Computed values

In the lab, unstrained Ca3SiO (Pnma) shows a volume of 20.98 Å³/atom (diffraction). With vdW-DF2, we obtain for orthorhombic antiperovskite Ca$_3$SiO (Pnma, No. 62) ([100] axis strained uniaxially by -1.5%) a cell volume per atom of 21.6 Å³/atom.
Calculations on rocksalt tin telluride ([111] axis strained uniaxially by +1%) with r2SCAN yield a median of the optical transition energies of 1.444 eV, a strain energy per atom of 0.490 meV atom⁻¹ and a tension-positive uniaxial stress of 0.467 GPa.
With r2SCAN, we obtain for LaTeSe2O (P4/nmm) (+0.75% biaxial strain in the (001) plane) a cell volume per atom of 24.2 Å³/atom.
Calculations on CoPd$_2$Ni$_4$ (R3m, No. 160) with r2SCAN (remark: doubtful: it includes the strain energy of another functional's geometry) yield a ΔH$_f$ of 0.08 eV per atom.
Calculations on Sc$_4$PtPd$_2$Zn (R$\bar{3}$m, No. 166) with PBEsol yield an elastic stiffness coefficient c$_{33}$ of 182.7 GPa, an elastic stiffness coefficient c$_{44}$ of 28.26 GPa, a ν$_H$ of 0.367, a speed of sound (longitudinal, polycrystalline) of 4.600 km/s, a polycrystalline transverse sound velocity of 2.107 km/s and an elastic-constant Debye temperature T$_D$ of 272.1 K.
Calculations on TiIrO4 (Pmmm) with HSE06 (remark: doubtful: it includes the strain energy of another functional's geometry) yield a ΔH$_f$ of -1.93 eV per atom.
With AM05, we obtain for ZrSn$_5$N$_8$ (R$\bar{3}$m, No. 166) (remark: doubtful) a hole effective mass (harmonic mean over directions) of 0.573 mₑ.
With PBEsol, we obtain for SrNiSe3 (P63mc) a cell volume per atom of 22.2 Å³/atom.
Calculations on Ca$_6$SO$_2$F$_6$ (P$\bar{3}$1m, No. 162) with r2SCAN+D3(BJ)-ATM yield a ΔH$_f$ of -3.68 eV per atom.
With PET-MAD-S 1.6 (machine-learned potential), we obtain for Cu$_2$Ga$_2$SeTe$_3$ (Amm2, No. 38) a ΔH$_f$ of -0.34 eV per atom.
With HSE06, we obtain for MgSn$_2$S$_2$Se (I4mm, No. 107) (lattice fixed to that of MgPb$_2$S$_2$Se) a theoretical bandgap of 0.86 eV.
Calculations on Ba4Mg3Zn (P4/mmm) (+1.2% biaxial strain in the (001) plane) with LDA yield a cell volume per atom of 35.7 Å³/atom.
With PBEsol, we obtain for In$_3$Ag$_2$Co$_2$Sb$_3$ (P3m1, No. 156) (at 8 GPa) a cell volume per atom of 19.1 Å³/atom.
With LDA, we obtain for SiP$_2$O$_6$F$_2$ (P$\bar{3}$, No. 147) ((0001) in-plane biaxial strain of -0.75%) (remark: doubtful) a hole effective mass (harmonic mean over directions) of 2.721 mₑ.
With PBEsol, we obtain for Y2PdMn3In4 (P-4m2) a magnetization M of 1.05 μB/atom.
With PET-OMAD-S (machine-learned potential), we obtain for Zr$_3$PdSi$_3$ (C2/m, No. 12) ((001) in-plane biaxial strain of +1.5%) a cell volume per atom of 17.2 Å³/atom.
Calculations on ScNbZr$_6$ (P$\bar{6}$m2, No. 187) with PET-OMat-S (machine-learned potential) yield a cell volume per atom of 22.7 Å³/atom.
Calculations on ZrPdNi$_2$Si$_4$ (Pm, No. 6) with PBEsol yield a ΔH$_f$ of -0.58 eV per atom.
Calculations on Nb$_2$MoWPt$_2$Al$_{10}$ (Fmm2, No. 42) (at 5 GPa) with r2SCAN yield a cell volume per atom of 14.8 Å³/atom.
With HSE06, we obtain for PbCd$_3$Se$_3$Te (Pmm2, No. 25) a theoretical direct band gap of 2.339 eV.
With WC, we obtain for TiZnMg$_2$ (P4/mmm, No. 123) a density of states N(E) averaged over approximately E$_F$ ± 0.2 eV of 0.867 states/eV per atom and an avg. Fermi velocity v$_F$ of 3.161 10⁵ m/s.
With r2SCAN, we obtain for VPt$_2$Al$_4$ (R$\bar{3}$m, No. 166) (remark: not the ground state) a density of states N(E) averaged over approximately E$_F$ ± 0.4 eV of 0.393 states/eV per atom and a highest spin moment of any atom of 2.320 μB.
When HfPo (P63/mmc) is measured, the volume is 23.95 Å³/atom (diffraction). With TM, we obtain for HfPo (P63/mmc) a cell volume per atom of 24.9 Å³/atom.
Calculations on CsICl6 (R-3) (-4.5% biaxial strain in the (0001) plane, other dimensions held) with HSE06 yield a theoretical bandgap of 3.30 eV.